Ga3B4As4Sb3 (R3m); DFT-r2SCAN; density of states N(E) averaged over approximately EF ± 0.4 eV: 0.303 states/eV per atom
AuC4P3 (Ima2); HSE06+D3(BJ); density of states N(E) averaged over approximately EF ± 0.4 eV: 0.089 states/eV per atom
Mn5B6 (Cmmm, orthorhombic), spins ferromagnetic; PBEsol+SOC; density of states N(E) averaged over approximately EF ± 0.4 eV: 0.601 states/eV per atom; largest single-atom μ_orb (magnitude): 0.018 Bohr magnetons
Sc2HfZr2Co2 (P1), -1% uniaxial strain along [100]; DFT-HSE06; density of states N(E) averaged over approximately EF ± 0.4 eV: 0.825 states/eV per atom
ScFeGe (I4/mmm, tetragonal), spins ferromagnetic; DFT-PBEsol; density of states N(E) averaged over approximately EF ± 0.4 eV: 0.620 states/eV per atom; spin polarization near the Fermi level: -15.07 %; maximum local spin moment: 0.321 Bohr magnetons [observed: ScFeGe (hexagonal Fe2P-type, P-62m): ordered moment = 0.53 μB (single crystal, for Fe, 4 K, single-crystal neutron diffraction)]
CaCu3O4 (Pm-3n, cubic); LAK; density of states N(E) averaged over approximately EF ± 0.4 eV: 0.395 states/eV per atom
InAl2B5N8 (P3m1), on the lattice of GaAl2B5N8; HSE06+D3(BJ); density of states N(E) averaged over approximately EF ± 0.4 eV: 0.139 states/eV per atom
InSnBi (Pnma, orthorhombic), +0.5% biaxial strain in the (010) plane; DFT-PBEsol; density of states N(E) averaged over approximately EF ± 0.4 eV: 0.489 states/eV per atom
NiGe2 (Cmce), +0.75% shear strain between [100] and [010]; DFT-r2SCAN; density of states N(E) averaged over approximately EF ± 0.4 eV: 0.353 states/eV per atom; strain energy: 0.087 meV atom⁻¹; shear stress σs: 0.272 GPa
Ta4V6PbSi (P-3m1, trigonal), on the lattice of Ta4V6GeSi; DFT (LDA); density of states N(E) averaged over approximately EF ± 0.4 eV: 1.017 states/eV per atom
Zr3Sc3Rh4In6 (Amm2, orthorhombic); WC; density of states N(E) averaged over approximately EF ± 0.4 eV: 0.600 states/eV per atom
Co3RuNi4Si4 (P-1), +1% biaxial strain in the (100) plane; DFT-PBEsol; density of states N(E) averaged over approximately EF ± 0.4 eV: 0.791 states/eV per atom; strain energy: 2.405 meV atom⁻¹; average of the two in-plane principal stresses (tension taken as positive): 3.512 GPa
ZrTiIr4Cu2 (P4/mmm, tetragonal); DFT-r2SCAN; density of states N(E) averaged over approximately EF ± 0.4 eV: 0.715 states/eV per atom
C12H16Cl2AuN4O2 (P-1), +0.8% biaxial strain in the (001) plane; optB88-vdW (remark: doubtful: the average over energy may be far from the value at the Fermi level itself, and can even change the other way); density of states N(E) averaged over approximately EF ± 0.4 eV: 0.074 states/eV per atom
Na2LiFeH6 (P-3m1, trigonal), spins parallel; vdW-DF-cx; density of states N(E) averaged over approximately EF ± 0.4 eV: 0.381 states/eV per atom; spin polarization near the Fermi level: -98.95 %; maximum local spin moment: 1.081 Bohr magnetons
MgCdScN (R3m); DFT (LDA); density of states N(E) averaged over approximately EF ± 0.4 eV: 0.584 states/eV per atom
LaAg7O12 (Im-3, cubic); DFT-PBEsol; density of states N(E) averaged over approximately EF ± 0.4 eV: 0.340 states/eV per atom
PdNi6Ge4 (P3m1, trigonal); DFT-r2SCAN; density of states N(E) averaged over approximately EF ± 0.4 eV: 0.544 states/eV per atom
AgInS2 (silver indium disulfide) (Pmn21, orthorhombic); DFT-r2SCAN; density of states N(E) averaged over approximately EF ± 0.4 eV: 0.056 states/eV per atom
Nb2WReS8 (Pmm2, orthorhombic); DFT-HSE06; density of states N(E) averaged over approximately EF ± 0.4 eV: 0.346 states/eV per atom
W3GaC2 (P63/mmc, hexagonal), -0.8% biaxial strain in the (0001) plane; DFT-r2SCAN; density of states N(E) averaged over approximately EF ± 0.4 eV: 0.593 states/eV per atom; strain energy: 2.323 meV atom⁻¹; average of the two in-plane principal stresses (tension taken as positive): -3.512 GPa
Ti8CdCu3 (C2/m, monoclinic), +1.2% uniaxial strain along [001]; vdW-DF-cx; density of states N(E) averaged over approximately EF ± 0.4 eV: 0.908 states/eV per atom
Sn4SeS3Te4 (Cm, monoclinic); rev-vdW-DF2; density of states N(E) averaged over approximately EF ± 0.4 eV: 0.368 states/eV per atom
Sr2Fe3O5 (Cmmm, orthorhombic), spins ferromagnetic; SOGGA11; density of states N(E) averaged over approximately EF ± 0.4 eV: 0.658 states/eV per atom; spin polarization near the Fermi level: -63.99 %; maximum local spin moment: 2.979 Bohr magnetons